When orthorhombic NbW2MoSe8 (Pmm2, No. 25) (+0.75% biaxial strain in the (010) plane) is calculated with PBE+D3(BJ), the atomic volume is 20.3 A^3/atom.

We ran WC on double perovskite Ba2MnMoO6 and found that its density of electronic states g(E) within roughly 0.2 eV on either side of the Fermi level is 0.225 states/eV per atom, its spin polarisation in the vicinity of the Fermi level is 20.57 % and its largest local magnetic moment (spin contribution) is 3.946 μB. When it is measured, the ordered moment is 3.87 μB (for Mn, 1.5 K, neutron powder diffraction).

When 1T'-molybdenum ditelluride (+4.5% biaxial strain in the (001) plane) is calculated with PBE+D3(BJ), the cell length a is 6.622 angstrom, the lattice parameter b is 3.625 angstrom, the cell length c is 12.79 angstrom, the calculated density is 7.614 g cm⁻³, the average nearest-neighbor distance is 2.739 angstrom and the shortest center-to-vertex distance in the Mo coordination polyhedron is 2.697 angstrom. In experiments on MoTe2 (1T' monoclinic, P21/m), a = 6.327, b = 3.475 Å (XRD, on the paper's own axes). In experiments on unstrained MoTe2 (β, monoclinic, P21/m), the density is 7.67 g/cm³.

When InTe (I4/mcm) is calculated with LDA, the Hill-averaged shear modulus GH is 17.51 GPa, the E_Hill is 43.96 GPa, the elastic modulus C11 is 45.26 GPa, the elastic modulus C12 is 13.59 GPa, the elastic modulus C13 is 23.74 GPa and the elastic modulus C33 is 68.05 GPa.

When a 2D form of TaInPCl (+1.5% biaxial strain in its plane) is calculated with LDA (remark: doubtful), the electron affinity (EA) is 4.29 eV.

When monoclinic Mn2OS (P21/m, No. 11) (-0.8% biaxial strain in the (100) plane) is calculated with PBEsol, the atomic volume is 13.1 A^3/atom.

When Ag3CuI4 (R-3m) is calculated with PBE, the atomic volume is 27.8 A^3/atom.

We ran PBEsol on monoclinic ordered Ge0.125Si0.875 (Cm, No. 8) and found that its computed bandgap energy is 0.44 eV.

When trigonal Al3P2As (P3m1, No. 156) (+0.8% biaxial strain in the (0001) plane) is calculated with SevenNet-0 (machine-learned potential), the atomic volume is 21.9 A^3/atom.

We ran RPBE on a 2D form of germanium monoselenide (GeSe) (-1.5% biaxial strain in its plane) and found that its ionization potential (IP) is 3.79 eV.

When hexagonal graphite (carbon) (+1% biaxial strain in the (0001) plane) is calculated with LDA, the strain energy per atom is 6.835 meV/atom and the average in-plane stress (tensile positive) is 12.33 GPa.

When cubic Au3NbSe4 (P-43m, No. 215) is calculated with PBEsol (remark: without LO-TO splitting), the highest-frequency Γ mode without LO–TO splitting is 257 cm^-1.